Simulation summary

Zr-Ta-Re-Os compound ZrTa2ReOs2 (P-3m1, trigonal) by r2SCAN → calculated energy gap 0.00 eV
Sm2Pt2Pb (P4/mbm) by PBE → volumetric mass density 12.46 g/cm^3, energy above the convex hull of competing phases -21 meV per atom, electronic DOS g(EF) 0.51 per eV per atom
Hf12S2Se (R-3, rhombohedral) by r2SCAN → volumetric mass density 11.99 g/cm^3, atomisation energy per atom 6.20 eV per atom, electronic DOS g(EF) 0.571 per eV per atom
Zr-Co-In compound Zr4Co2In5 (P2/m, monoclinic) by r2SCAN → V/N 20.3 Å³/atom
protactinium beryllium germanide (PaBeGe) (P63/mmc, hexagonal) by r2SCAN → V/N 17.9 Å³/atom
iron(III) niobate (C2/m, monoclinic) by r2SCAN+U → maximum atomic magnetic moment μ_max 4.01 μ_B, magnetization 0.00 T, E(lowest non-FM order) − E(FM) -16.5 meV per magnetic atom
tetragonal AuCsI3 by HSE06 under pressure (with r2SCAN's cells and pressures) → derivative of the HSE06 energy gap with respect to ln V 4.72 eV, volume deformation potential aV of the smallest direct HSE06 gap 4.48 eV
potassium bismuth fluoride (KBiF4) (P21/m, monoclinic) by r2SCAN → high-frequency dielectric constant ε∞ (r2SCAN) 2.75
thallium gold iodide (TlAuI4) (C2/c, monoclinic) by r2SCAN+rVV10 → mass fraction released as I in the first step 14.0 %
NSe2Ta2 (P-3m1, trigonal) by r2SCAN+rVV10 → formation energy per atom -1.00 eV per atom
YAu (Cmcm) by PBE → compression modulus 82 GPa
Rb3YBr6 (R3) by r2SCAN0 → calculated energy gap 6.74 eV
silica (I222, orthorhombic) by PBE → V/N 11.9 Å³/atom; vs lab value: SiO2 (P3221): volume 12.56 Å³/atom (298 K, diffraction)
Cs2I6Sb (Fm-3m, cubic) by r2SCAN → formation energy per atom -1.00 eV per atom
iron vanadium oxide (Fe4V3O13) (R3m, rhombohedral) by r2SCAN+U → calculated direct gap Eg^dir 1.80 eV
KO5S2Ti2Y2 (P4/mmm, tetragonal) by r2SCAN (remark: the magnetic order is undecided) → maximum atomic magnetic moment μ_max 0.35 μ_B, magnetization 0.06 T, spin polarization ratio at the Fermi energy (absolute value) 100 %, E(lowest non-FM order) − E(FM) 0.0 meV per magnetic atom
RhPdCd2 (Fm-3m) by r2SCAN → volumetric mass density 10.91 g/cm^3, atomisation energy per atom 3.24 eV per atom, electronic DOS g(EF) 0.18 per eV per atom
HfNbGaC (R-3m) by r2SCAN → V/N 15.2 Å³/atom
Lu2(CN2)3 (R-3c) by r2SCAN → calculated direct gap Eg^dir 4.59 eV
chromium vanadium oxide (Cr5V3O16) (P1, triclinic) by r2SCAN+U → volumetric mass density 4.74 g/cm^3, energy above the convex hull of competing phases 39 meV per atom, electronic DOS g(EF) 0.16 per eV per atom
copper gold iodide (CuAuI4) (P2/c, monoclinic) by HSE06 → calculated energy gap 0.72 eV
nickel indium fluoride (NiInF6) (C2, monoclinic) by r2SCAN+U → formation energy per atom -2.30 eV per atom
K2Tl8Se5 (C2) by HSE06 → calculated energy gap 0.45 eV
SBr4 (Fdd2) by HSE06 → calculated energy gap 1.88 eV
lutetium nickel beryllium silicide (LuNi8BeSi4) (I4/mcm, tetragonal) by a learned potential, which relaxed it where DFT didn't → volume after relaxation with a machine-learning potential only 11.69 Å³/atom, energy of formation from structural optimisation using only a machine-learning force field -0.591 eV per atom, energy above hull after MLIP-only relaxation 54 meV per atom
Br2Eu3O3 (P4/nmm, tetragonal) by PBE → net magnetic moment μ 2.38 Bohr magnetons per atom
Sc-Co-Ni compound Sc2Co3Ni (R-3m, rhombohedral) by r2SCAN → maximum atomic magnetic moment μ_max 1.56 μ_B, magnetization 0.45 T, spin polarization ratio at the Fermi energy (absolute value) 22 %, E(lowest non-FM order) − E(FM) 22 meV per magnetic atom
Ti2ON (I41/amd) by PBE → volumetric mass density 5.34 g/cm^3, energy above the convex hull of competing phases 66 meV per atom, atomisation energy per atom 6.79 eV per atom, electronic DOS g(EF) 0.67 per eV per atom
AcI2O (C2/m, monoclinic) by r2SCAN+rVV10 → compression modulus 23 GPa
Y-Fe-Co compound Y3Fe2Co7 (R-3m, rhombohedral) by r2SCAN → volumetric mass density 7.38 g/cm^3, energy above the convex hull of competing phases 41 meV per atom, atomisation energy per atom 4.68 eV per atom, electronic DOS g(EF) 0.63 per eV per atom
LiMnO5S (P-1, triclinic), element: Li by the removal of an element (r2SCAN+U, with a rival that only a learned potential relaxed), in part estimated by learned potentials → energy of the fully Li-extracted structure relative to competing phases 84 meV per atom, energy above hull (E_hull) of the Li-free host framework 84 meV per atom
titanium nitride (Ti3N) (P6322, hexagonal) by PBE → V/N 13.9 Å³/atom